First-principles data

Within LAK, a neutral antimony-on-aluminum antisite defect (Sb_Al) (site 4 of 6) in triclinic Al2AsSb (P1) (24-atom simulation cell) is found to have a calculated largest energy gap near the Fermi level of 0.276 eV and a calculated HOMO-LUMO gap of 0.000 eV. Within HSE06@PBE, alpha-PbF2 (Pnma) is found to have a calculated largest energy gap near the Fermi level of 5.544 eV and a calculated HOMO-LUMO gap of 5.544 eV. In experiments on PbF2 (cubic, Fm-3m), the band gap is 5.0 eV. Within HSE06, neutral hydrogen in an interstitial position (H_i) in 2H-WSe2 (P6_3/mmc) (biaxial ε∥ = +0.8% on (0001), 24 atoms/cell) is found to have a calculated largest energy gap near the Fermi level of 0.665 eV and a calculated HOMO-LUMO gap of 0.000 eV. When undoped WSe2 (2H, P63/mmc) is measured, the band gap is 1.2 eV. Within r²SCAN, a neutral Mg vacancy in Sr2MgWO6 (I4/m) (40-atom cell) is found to have a calculated largest energy gap near the Fermi level of 3.445 eV and a calculated HOMO-LUMO gap of 0.000 eV. Experiment gives undoped Sr2MgWO6 (I4/m) a band gap of 3.6 eV (powder, diffuse reflectance).